Computed values

Task: estimate the SevenNet-0 (machine-learned potential) result for Fe3Co2Mn in P-3m1.
Answer: V/N 10.8 Å³/atom

Task: estimate the GGA-PBE result for ordered Zr0.25Ti0.75Si in Pm ((001)-plane biaxial strain: +1%, cell clamped out of plane).
Answer: density of states within about 0.2 eV of the Fermi energy 0.321 states/eV per atom

Q: What does GGA-PBE give for fluorite-type PtAl2?
A: The density of states within about 0.2 eV of the Fermi energy is 0.400 states/eV per atom, the mean Fermi velocity ⟨v_F⟩ is 9.839 10⁵ m/s, the Hill-averaged shear modulus G_H is 39.44 GPa, the VRH Young's modulus is 107.4 GPa, the C11 is 173.1 GPa and the C12 is 108.1 GPa.

Q: What does GGA-PBE give for a two-dimensional structure of Sb2Te3 (remark: without LO-TO splitting)?
A: The top zone-centre optical mode is 170 cm⁻¹.

Task: estimate the r²SCAN result for Co2Ti2SiGe in P-6m2.
Answer: magnetic moment 0.86 μB per atom

Task: estimate the GGA-PBE result for Pb2FeH6 in Fm-3m.
Answer: unit cell dimension a 7.406 angstrom, ρ_calc 7.788 g/cm3 and average nearest-neighbour interatomic distance 1.839 angstrom

Q: What does rSCAN give for CdZnSSe in P3m1 ((0001)-plane biaxial strain: +2%, cell clamped out of plane)?
A: The calculated direct band gap is 1.456 eV.
When Cd0.5Zn0.5S0.5Se0.5 (wurtzite, P63mc) is measured, the band gap is 2.45 eV (film, 300 K, optical transmission).

Task: estimate the GGA-PBE result for Mn3TeO6 in R-3 (remark: not the ground state).
Answer: magnetic moment 1.50 μB per atom

Q: What does GGA-PBE give for SrGaAlTe4 in I222 (on the lattice of BaGaAlTe4)?
A: The average nearest-neighbour interatomic distance is 2.806 angstrom and the mean Sr-site bond distance (CN = 8) is 3.639 angstrom.

Q: What does GGA-PBEsol give for Hf3SiO8 in P2/m?
A: The m_e* is 0.61 mₑ.

Q: What does PBE0 give for ordered Ga0.5Al0.5N in P3m1?
A: The calculated direct band gap is 4.942 eV.

Q: What does GGA-PBE give for HfSi2C3 in Cmc2_1 (remark: doubtful: the gap is so narrow that the bands may be crossed or inverted)?
A: The calculated bandgap is 0.12 eV.

Task: estimate the r²SCAN result for a two-dimensional structure of ordered W0.5Mo0.5Se2 (biaxially strained in plane by +3%).
Answer: m_e* 0.36 mₑ

Task: estimate the GFN1-xTB (tight binding) result for ordered Sn0.2Si0.8C in Imm2 ((001) plane strained biaxially by -0.5%).
Answer: m_e* 0.43 mₑ

Q: What does LDA give for CoCu2Sn in P-6m2 (remark: not the ground state)?
A: The magnetic moment is 0.24 μB per atom.

Q: What does GGA-PBE give for cubic perovskite BaSnO3 (remark: without LO-TO splitting)?
A: The top zone-centre optical mode is 564 cm⁻¹.
Experiment gives it a highest zone-centre phonon of 723 cm⁻¹ (cubic perovskite, single crystal, LO3 mode, flux-grown, far-IR spectroscopy).